Calculated properties

MgCu2-type HfMo₂ / DFT-r2SCAN / magnetic moment: 0.00 Bohr magnetons per atom
stannite copper cadmium tin selenide [I-42m] / OFR2 / unit-cell edge length a: 5.806 Å / c-axis length: 11.394 Å; vs observed: a = 5.814, c = 11.47 Å (stannite, 300 K)
caesium manganese bromide (CsMnBr₃) [P6₃/mmc] / MS2 / elastic stiffness c33: 38.7 GPa / elastic stiffness c44: 2.8 GPa / elastic stiffness c66: 8.3 GPa; vs observed: C33 39.3 GPa (single crystal, 298 K, ultrasonic phase comparison), C44 2.9 GPa (single crystal, 298 K, ultrasonic phase comparison)
ZrSiS [P4/nmm] / HSE06+D3 / mean atomic volume: 16.1 Å³ per atom; vs observed: volume 16.95 Å³/atom (diffraction)
α-GeSe [Pnma] / r²SCAN0 / calculated bandgap: 2.18 eV; vs observed: band gap 1.13 eV (single crystal, room-temperature absorption)
Bi₆Cu₃S₁₀I [Pnma] / PBE+D3 / calculated bandgap: 0.60 eV
perovskite YTiO₃ / r²SCAN0 / elastic stiffness c33: 310 GPa / elastic stiffness c44: 70.1 GPa / elastic stiffness c66: 99.7 GPa
pyrite ferrous disulfide [Pa-3] / PBE+U / high-frequency dielectric constant: 9.10; vs observed: electronic permittivity 21.32 (infrared reflectivity oscillator fit)
Li₂WO₃(TeO₃) [P2₁/c] / r²SCAN+D3 / unit-cell edge length a: 5.366 Å / unit cell dimension b: 12.825 Å / c-axis length: 8.460 Å / ∠(a, c): 124.90 deg
Ba₃Sr₂Ti₅O₁₅ [C2/m] / BLYP (remark: of the electrons alone, at long wavelengths) / refractive index n: 2.55 / birefringence: 0.00352; vs observed: Ba0.6Sr0.4TiO3 (alloy, Pm-3m): refractive index 2.25 (film, at 800 nm, Mn-doped)
rutile tin(IV) oxide / DFT (LDA) (remark: the highest polar mode's) / Γ-point TO mode frequency: 597 cm^-1
tricopper nitride (Cu₃N) [Pm-3m] / optB86b-vdW / calculated bandgap: 0.21 eV; vs observed: band gap 1.75 eV
chromium(III) oxide chloride (CrOCl) [Pmmn] / revPBE (remark: it relaxed far from the starting structure) / mean atomic volume: 21.3 Å³ per atom
tetragonal cerium dicarbide / HSE06+D3 / mean atomic volume: 15.6 Å³ per atom; vs observed: volume 16.21 Å³/atom (diffraction)
NaI [Fm-3m] / SCAN / effective isotropic shear modulus μ: 9.97 GPa / orientation-averaged Young's modulus: 25.0 GPa / ν_iso: 0.253 / elastic stiffness c11: 36.2 GPa / elastic stiffness c12: 7.1 GPa / elastic stiffness c13: 7.1 GPa; vs observed: shear modulus 8.6 GPa (rock salt, single crystal, 295 K, Hill average of single-crystal constants, ultrasonic pulse), Young's modulus 22 GPa, Poisson's ratio 0.28 (single crystal, 300 K, isotropic average of handbook single-crystal elastic constants), C11 30.2 GPa (cubic, single crystal, 298 K), C12 9.12 GPa (single crystal, 300 K)
orthorhombic elemental iodine / r²SCAN+rVV10 / mean atomic volume: 40.7 Å³ per atom; vs observed: volume 42.63 Å³/atom (diffraction)
antimony telluride iodide (SbTeI) [C2/m] / DFT-r2SCAN / ΔEf: -0.27 eV per atom; vs observed: formation enthalpy -55.9 kJ/mol (at 298 K, by electromotive force measurements)
Mn₃B₄ [Immm] / HSE06+D3 / spin magnetic moment μS on the manganese atom: 2.92 μ_B; vs observed: ordered moment 0.44 μB (powder, for Mn, Mn at 4(g) site, neutron diffraction)
A15 triniobium germanide / DFT (LDA) / magnetic moment: 0.00 Bohr magnetons per atom
ZrS3 [P21/m] / revPBE / calculated direct gap Eg^dir: 1.22 eV; vs observed: smallest direct gap 2.57 eV (ZrSe3 type, single crystal, E perpendicular to b, optical absorption)
alpha-K₂Hg₃Sn₂S₈ / r²SCAN+D3 / unit-cell edge length a: 19.594 Å / unit cell dimension b: 9.956 Å / c-axis length: 8.354 Å; vs observed: a = 19.563, b = 9.853, c = 8.467 Å (single crystal, single-crystal X-ray diffraction, on the paper's own axes)
indium monoarsenide (InAs), structure relaxed with r2SCAN+rVV10 / DD-r²SCANH / calculated direct gap Eg^dir: 0.44 eV; vs observed: band gap 0.36 eV (cubic, 300 K)
CsCu₂I₃ [Cmcm] / rev-vdW-DF2 / unit-cell edge length a: 10.012 Å / unit cell dimension b: 13.117 Å / c-axis length: 6.263 Å; vs observed: a = 10.548, b = 13.172, c = 6.097 Å (diffraction, on the paper's own axes)
dimanganese silicate (Mn₂SiO₄) [Pnma] / rev-vdW-DF2 / calculated bandgap: 1.28 eV
Ba₂V₄Te₃O₁₈ [C2/c] / DFT-r2SCAN / atomization energy per atom: 5.25 eV per atom
CsYZnSe₃ [Cmcm], structure relaxed with r2SCAN+rVV10 / QSGW with the vertex / calculated direct gap Eg^dir: 4.11 eV; vs observed: band gap 2.41 eV ((010) face, optical)
B2 HfCo [Pm-3m] / BEEF-vdW / ΔEf: -0.39 eV per atom; vs observed: formation enthalpy -85.7 kJ/mol (by direct synthesis calorimetry)
magnesium dibromide (MgBr₂) [P-3m1] / MS2 / ΔEf: -1.59 eV per atom; vs observed: formation enthalpy -524.3 kJ/mol (hexagonal, 298 K)
rhombohedral tetraboron carbide [R-3m], based on the r2SCAN crystal structure / DD-r²SCANH / calculated direct gap Eg^dir: 2.64 eV; vs observed: band gap 2.09 eV (boron carbide, exact stoichiometry not stated; later revised value)
cadmium tetraphosphide (CdP₄) [P2₁/c] / r²SCAN+rVV10 / atomization energy per atom: 3.24 eV per atom
orthorhombic trichromium dicarbide / PBE+D3 / compression modulus: 340 GPa; vs observed: bulk modulus 292 GPa (powder, synchrotron XRD in a diamond anvil cell to 44.5 GPa)
Heusler Pd₂HfAl [Fm-3m] / SCAN / ΔEf: -0.92 eV per atom